First-principles data

Task: estimate the DFT-HSE06 result for Hf3ZrO8 (I-42m).
Answer: theoretical minimum vertical gap between the valence and conduction bands 6.16 eV

Q: What does r2SCAN+U give for thulium orthoferrite (TmFeO3) (Pnma, orthorhombic) (remark: 4f levels left out)?
A: The theoretical minimum vertical gap between the valence and conduction bands is 2.71 eV.

Task: estimate the DFT-r2SCAN result for the calcium zirconium oxide Ca2Zr3O8 (C2/m, monoclinic).
Answer: theoretical minimum vertical gap between the valence and conduction bands 4.44 eV

Q: What does DFT-HSE06 give for monoclinic lanthanum tantalate?
A: The theoretical minimum vertical gap between the valence and conduction bands is 5.17 eV and the theoretical band gap with SOC is 5.02 eV.

Q: What does HSEsol give for calcium indate (CaIn2O4) (Pnma, orthorhombic)?
A: The theoretical minimum vertical gap between the valence and conduction bands is 3.65 eV, the theoretical band gap with SOC is 3.64 eV, the volumetric mass density is 6.48 g/cm^3 and the energy relative to competing phases is -20 meV atom⁻¹.
In experiments on CaIn2O4 (Pnma), the band gap is 3.88 eV (orthorhombic, powder, diffuse reflectance) and the band gap is 3.2 eV (powder, approximate, RuO2-loaded photocatalyst).

Task: estimate the DFT-HSE06 result for GdHI2 (P63/mmc).
Answer: theoretical minimum vertical gap between the valence and conduction bands 3.84 eV

Task: estimate the DFT-HSE06 result for ordered Zr0.75Ti0.25O2 (I-42m, tetragonal).
Answer: theoretical minimum vertical gap between the valence and conduction bands 5.20 eV

Q: What does DFT-HSE06 give for the zirconium iron nickel antimonide Zr2FeNiSb2 (R3m, rhombohedral)?
A: The theoretical minimum vertical gap between the valence and conduction bands is 1.58 eV and the theoretical band gap with SOC is 1.35 eV.

Task: estimate the DFT-HSE06 result for MgSrAsF (P4/nmm, tetragonal).
Answer: theoretical minimum vertical gap between the valence and conduction bands 2.16 eV

Task: estimate the DFT-HSE06 result for ZnBe3Se4 (P-43m).
Answer: theoretical minimum vertical gap between the valence and conduction bands 3.56 eV and theoretical band gap with SOC 3.41 eV

Task: estimate the HSE06+D3 result for ZnBeC8O8N12H20Cl4 (P-1, triclinic).
Answer: theoretical minimum vertical gap between the valence and conduction bands 6.09 eV, volumetric mass density 1.93 g/cm^3 and energy relative to competing phases 44 meV atom⁻¹

Task: estimate the DFT-HSE06 result for Gd2CN3I (Cmmm, orthorhombic).
Answer: theoretical minimum vertical gap between the valence and conduction bands 2.63 eV and theoretical band gap with SOC 2.62 eV

Q: What does DFT-HSE06 give for the thallium holmium telluride TlHoTe2 (R-3m, rhombohedral) (remark: 4f levels left out)?
A: The theoretical minimum vertical gap between the valence and conduction bands is 1.98 eV and the theoretical band gap with SOC is 0.85 eV.

Q: What does HSE06+D3 give for 4H-SnS2 (P63mc)?
A: The theoretical minimum vertical gap between the valence and conduction bands is 2.37 eV, the volumetric mass density is 4.64 g/cm^3 and the energy relative to competing phases is -81 meV atom⁻¹.
In experiments on SnS2 (CdI2 type, P-3m1), the smallest direct gap is 2.88 eV (single crystal, forbidden direct transitions, optical absorption). In experiments on SnS2 (P-3m1), the density is 4.3 g/cm³.

Q: What does DFT-HSE06 give for ScAsTe (Pnma, orthorhombic)?
A: The theoretical minimum vertical gap between the valence and conduction bands is 0.59 eV and the theoretical band gap with SOC is 0.47 eV.

Task: estimate the DFT-HSE06 result for the calcium tantalum molybdenum oxide Ca2TaMoO6 (P2_1/m, monoclinic).
Answer: theoretical minimum vertical gap between the valence and conduction bands 2.37 eV, volumetric mass density 6.19 g/cm^3 and energy relative to competing phases 31 meV atom⁻¹

Task: estimate the DFT-HSE06 result for ZnCu2GeTe2S2 (C2, monoclinic).
Answer: theoretical minimum vertical gap between the valence and conduction bands 1.02 eV

Task: estimate the DFT-HSE06 result for M'-terbium tantalate (remark: 4f levels left out).
Answer: theoretical minimum vertical gap between the valence and conduction bands 6.11 eV and theoretical band gap with SOC 5.62 eV
Measurements on TbTaO4 (C2/c) find a band gap of 4.0 eV (optical transmittance).

Task: estimate the DFT-HSE06 result for the barium terbium niobium oxide Ba2TbNbO6 (I4/m, tetragonal) (remark: 4f levels left out).
Answer: theoretical minimum vertical gap between the valence and conduction bands 4.60 eV

Task: estimate the DFT-HSE06 result for stannite-type GaZn2CuS4.
Answer: theoretical minimum vertical gap between the valence and conduction bands 2.69 eV and theoretical band gap with SOC 2.68 eV

Task: estimate the DFT-HSE06 result for Ga2GeO5 (P-1, triclinic).
Answer: theoretical minimum vertical gap between the valence and conduction bands 4.76 eV and theoretical band gap with SOC 4.67 eV

Q: What does DFT-HSE06 give for AlSiS (R-3m)?
A: The theoretical minimum vertical gap between the valence and conduction bands is 2.14 eV, the volumetric mass density is 2.09 g/cm^3 and the energy relative to competing phases is 3 meV atom⁻¹.

Q: What does DFT-HSE06 give for Zn2GeSiP4 (I-4)?
A: The theoretical minimum vertical gap between the valence and conduction bands is 2.05 eV and the theoretical band gap with SOC is 1.86 eV.

Q: What does DFT-HSE06 give for ordered CuGa0.5Al0.5O2 (P-3m1, trigonal)?
A: The theoretical minimum vertical gap between the valence and conduction bands is 3.90 eV and the theoretical band gap with SOC is 2.86 eV.
When CuGa0.5Al0.5O2 (alloy, R-3m) is measured, the band gap is 2.84 eV (optical absorption).